DFT results

At the PET-OMat-S (machine-learned potential) level, RbPrS2 (R-3m, rhombohedral) shows a volume of 30.3 Å³ per atom. In experiments on it, the volume is 29.44 Å³/atom (293 K, diffraction). At the PBEsol level, Cr3Re4 (I4/mmm) shows a volume of 13.2 Å³ per atom. At the HSE06+D3 level, osmium tetraoxide (I-42m, tetragonal) shows a volume of 17.7 Å³ per atom. Measurements on OsO4 (C2) find a volume of 16.43 Å³/atom (diffraction). According to PBEsol, Ga5Al3N6As2 (Cm, monoclinic) has a volume of 13.4 Å³ per atom. At the r2SCAN level, Pb2MgSbP (Cmc2_1, orthorhombic) shows a volume of 28.6 Å³ per atom. At the r2SCAN level, Ag2Al (Pmmn, orthorhombic) (-1.5% isotropic strain within the (001) plane) shows a volume of 16.4 Å³ per atom. At the PBEsol level, InBN2 (R3m, rhombohedral) shows a volume of 10.4 Å³ per atom. According to HSE06, RbSeO2F (P2_1/m, monoclinic) (+1.6% isotropic strain within the (001) plane) has a volume of 21.8 Å³ per atom. According to BEEF-vdW, AlB2N2P (P3m1) has a volume of 9.6 Å³ per atom. According to r2SCAN+rVV10, Pt3ZrTeSe7 (P3m1, trigonal) (pressurized to 1 GPa) has a volume of 22.3 Å³ per atom. At the PBEsol level, BaRu2Ga5 (Immm, orthorhombic) (-0.5% isotropic strain within the (001) plane) shows a volume of 19.1 Å³ per atom. According to LAK, Pt2Si3 (P6_3/mmc, hexagonal) has a volume of 16.1 Å³ per atom.